{"formula": "Gd2CN2O2", "sg": "P-3m1", "case": "+1.5% equibiaxial strain in (0001), other strain components zero", "xc": "DD-RSH-CAM", "magnetic moment [μB/atom]": 2.00}
{"formula": "Ca2IrO4", "sg": "I4/mmm", "expt.": "Ca2IrO4 (P-62m): volume = 11.70 Å³/atom (diffraction)", "xc": "DFT (LDA)", "volume [Å³/atom]": 12.2}
{"formula": "Zr2Pt6B", "sg": "Fm-3m", "xc": "DFT-PBEsol", "density of states within about 0.2 eV of the Fermi level [states/eV per atom]": 1.116}
{"formula": "Hf2GeSiO8", "sg": "P-4m2", "case": "+1.5% equibiaxial strain in (001), other strain components zero", "xc": "DFT-PBEsol", "lowest optical phonon at the zone centre (negative if imaginary) [cm⁻¹]": -135.2, "mean electronic relative permittivity": 4.090, "long-wavelength refractive index (mean over directions)": 2.022, "birefringence (extraordinary less ordinary index)": 0.023}
{"formula": "NdAuIn3", "sg": "I4mm", "xc": "PET-OMat-S (machine-learned potential)", "formation energy [eV/atom]": -0.44}
{"formula": "Fe3Se4", "sg": "Fd-3m", "expt.": "Fe3Se4 (C2/m): formation enthalpy = -235 kJ/mol (powder, 298.15 K, assessed thermochemical data)", "xc": "optPBE-vdW", "remark": "not the ground state; doubtful", "formation energy [eV/atom]": -0.17}
{"formula": "Cs2K2Mg4Sb3As", "sg": "I4mm", "xc": "PET-OMAD-S (machine-learned potential)", "bulk modulus [GPa]": 20}
{"formula": "Co3NiCu2", "sg": "P4mm", "case": "under biaxial strain of -0.5% in the (001) plane", "xc": "EAM (force field)", "volume [Å³/atom]": 11.3}
{"formula": "CsScS2", "sg": "R-3m", "xc": "MACE-MPA-0 (machine-learned potential)", "remark": "without LO-TO splitting", "highest zone-center phonon [cm-1]": 312}
{"formula": "Sr2Nb2O7", "sg": "Cmc21", "case": "-3% uniaxial strain along [100]", "expt.": "Sr2Nb2O7 (Cmc21): a = 3.933, b = 26.726, c = 5.683 Å (diffraction, on the paper's own axes); unstrained Sr2Nb2O7 (Cmc21): density = 5.206 g/cm³ (from XRD lattice parameters)", "xc": "DFT-r2SCAN", "lattice constant a [Å]": 3.845, "lattice constant b [Å]": 27.02, "lattice constant c [Å]": 5.863, "density [g/cm³]": 5.158, "mean distance to the nearest neighbour [Å]": 2.000, "shortest distance from Sr to its first shell of neighbours [Å]": 2.462}
{"formula": "Pd2Ga", "sg": "I4/mcm", "xc": "PET-MAD-S 1.6 (machine-learned potential)", "shear modulus (Hill average) [GPa]": 34.75, "Young's modulus (Hill average) [GPa]": 96.13, "elastic constant C11 [GPa]": 189.6, "elastic constant C12 [GPa]": 155.7, "elastic constant C13 [GPa]": 98.75, "elastic constant C33 [GPa]": 170.7}
{"formula": "MgTiO3", "sg": "Cmcm", "case": "cell parameters taken from MgSiO3", "xc": "WC", "electron effective mass [m_e]": 0.88}
{"formula": "Cu2PbAs2", "sg": "I-42d", "xc": "PET-OMAD-S (machine-learned potential)", "remark": "without LO-TO splitting", "highest zone-center phonon [cm-1]": 251}
{"formula": "CoPdSi", "sg": "P4/nmm", "xc": "RPA@r²SCAN", "formation energy [eV/atom]": -0.32}
{"formula": "InAl3STe5", "sg": "Cm", "xc": "DFT (LDA)", "electron effective mass [m_e]": 0.30}
{"formula": "Ga2AlBP3Sb", "sg": "P3m1", "case": "+1.5% equibiaxial strain in (0001), other strain components zero", "xc": "DFT-PBEsol", "density of states within about 0.2 eV of the Fermi level [states/eV per atom]": 0.133, "energy relative to the unstrained cell [meV/atom]": 4.492, "mean in-plane stress, positive in tension [GPa]": 2.435}
{"formula": "NbS", "sg": "P63/mmc", "case": "started as wurtzite", "xc": "DFT-PBEsol", "mean Fermi velocity [10⁵ m/s]": 3.693, "energy relative to the NiAs type structure [meV/atom]": 536.8}
{"formula": "Ca2HfTiO6", "sg": "P4/mcc", "xc": "DFT-PBEsol", "calculated band gap [eV]": 2.91}
{"formula": "Cd5BeS3Te3", "sg": "Cm", "xc": "MACE-MPA-0 (machine-learned potential)", "bulk modulus [GPa]": 42}
{"formula": "B4 MgS", "xc": "PET-OMat-S (machine-learned potential)", "elastic constant C44 [GPa]": 18.28, "Poisson's ratio (Hill average)": 0.354, "longitudinal speed of sound in a polycrystal [km/s]": 6.226, "transverse speed of sound in a polycrystal [km/s]": 2.958, "elastic Debye temperature [K]": 347.9}
{"formula": "PbMn2F6", "sg": "P-31m", "xc": "LDA+U", "magnetic moment [μB/atom]": 1.11}
{"formula": "C6H2F4O2", "sg": "P21/c", "case": "+3% equibiaxial strain in (010), other strain components zero", "xc": "HSE06+D3(BJ)", "calculated band gap [eV]": 4.30}
{"formula": "Lu2O", "sg": "P-3m1", "xc": "SCAN+rVV10", "volume [Å³/atom]": 17.9}
{"formula": "Mn2Zr2CSn2", "sg": "I4/mmm", "xc": "DFT-r2SCAN", "remark": "doubtful", "lowest optical phonon at the zone centre (negative if imaginary) [cm⁻¹]": 84.35}